First-principles data

Crystal & Space group & Case & measured & Method & Remark & Result \\
\hline
cubic CdZnV$_4$O$_8$ & F-43m & - & - & GGA-PBE & - & density of states within about 0.4 eV of the Fermi level 0.394 states/eV per atom; spin polarisation near the Fermi level -16.49 %; largest spin moment on one atom 1.052 μB \\
orthorhombic CaMg$_5$SnGeO$_2$ & Amm2 & - & - & MACE-MPA-0 (machine-learned potential) & - & shear modulus (Hill average) 41.38 GPa; Young's modulus (Hill average) 102.9 GPa \\
trigonal TiVS$_3$Se & P3m1 & - & - & DFT-LDA & doubtful: it includes the strain energy of another functional's geometry & formation energy -1.09 eV per atom \\
orthorhombic CrO$_3$ & Ama2 & -0.8% biaxial strain in the (010) plane & unstrained CrO3 (Ama2): volume = 14.71 Å³/atom (diffraction) & PET-MAD-S 1.6+D3(BJ) (machine-learned potential) & - & volume 13.8 Å³ per atom \\